First-principles data

crystal	space group	system	method	volume [Å³ per atom]	experiment
NbAs (niobium arsenide)	I41md	+3.6% uniaxial strain parallel to [001]	DFT-PBEsol	17.4	unstrained NbAs (I41md): volume = 17.39 Å³/atom (diffraction)
Ni (nickel)	Fm-3m	-	DFT-PBEsol	10.4	volume = 10.94 Å³/atom (293 K, diffraction)
BaFe2HfO6	R3	biaxially strained by +2% in the (10-10) plane	DFT-PBE	13.0	-
EuSrO2	P2/m	+1.2% uniaxial strain parallel to [001]	PET-OMat-S (machine-learned potential)	17.1	-
MnCoB2	Pmn21	+0.5% uniaxial strain along [100]	PET-OMat-S (machine-learned potential)	8.1	-
AuInO3	C2/c	-	PET-MAD-S 1.6 (machine-learned potential)	13.4	-
ordered MoSe1.5Te0.5	P3m1	biaxially strained by -1.2% in the (0001) plane	PBE+D3(BJ)	20.4	-
Sr2HfRuO6	I4/m	-	DFT-PBEsol	12.7	-
A15 Ta3Ge	Pm-3n	-	DFT-r2SCAN	17.0	-
B1 yttrium monosulfide	-	under an applied pressure of 0.5 GPa	DFT-PBE	21.0	YS (Fm-3m) at ambient pressure: volume = 20.65 Å³/atom (diffraction)
GeSiN2O	P21	-	DFT-r2SCAN	12.8	-
cubic perovskite PbMoO3	-	-	PET-OMAD-S (machine-learned potential)	12.6	-
ordered Cd0.25Hg0.25Zn0.5Se	P3m1	-	DFT-PBEsol	25.4	-
4H-Au	P63/mmc	+0.75% uniaxial strain along [0001]	PET-MAD-S 1.6 (machine-learned potential)	17.9	unstrained Au (Fm-3m): volume = 16.96 Å³/atom (diffraction)
Tb2Zr2Co3P8	P-4m2	-	DFT-PBE	16.1	-
ordered HgS0.5Se0.25Te0.25	P3m1	P3m1 ordering, 10% unlike pairs	Stillinger-Weber (force field)	27.7	-